Calculated properties

r²SCAN run on Ca2RuGa3 (R-3m) finished: calculated energy band gap = 0.00 eV
HSE06 run on monoclinic lanthanum vanadate (LaVO4) (C2/c, #15), constrained to the LaNbO4 lattice finished: calculated energy band gap = 4.52 eV; vs measured: unstrained LaVO4 (monoclinic monazite, P21/c): band gap 3.4 eV (powder, 300 K, diffuse reflectance)
evGW0@r2SCAN run on monoclinic SrLi2I4 (C2/m, #12), constrained to the Li2CaI4 lattice finished: calculated energy band gap = 6.53 eV
WC run on Sr4S2BrCl3 (Cm) finished: calculated energy band gap = 3.69 eV
HSE06 run on tetragonal GaRhSr (P4/nmm, #129), ε_biax = +0.75% in the (001) plane finished: calculated energy band gap = 0.00 eV
PBEsol run on rhombohedral CrBaF6 (R-3m, #166), under 12 GPa finished: calculated energy band gap = 0.00 eV
PBEsol run on Y3Cu2 (Cmmm) finished: calculated energy band gap = 0.00 eV
r²SCAN run on monoclinic SnGe5S2Te4 (Cm, #8) finished: calculated energy band gap = 0.53 eV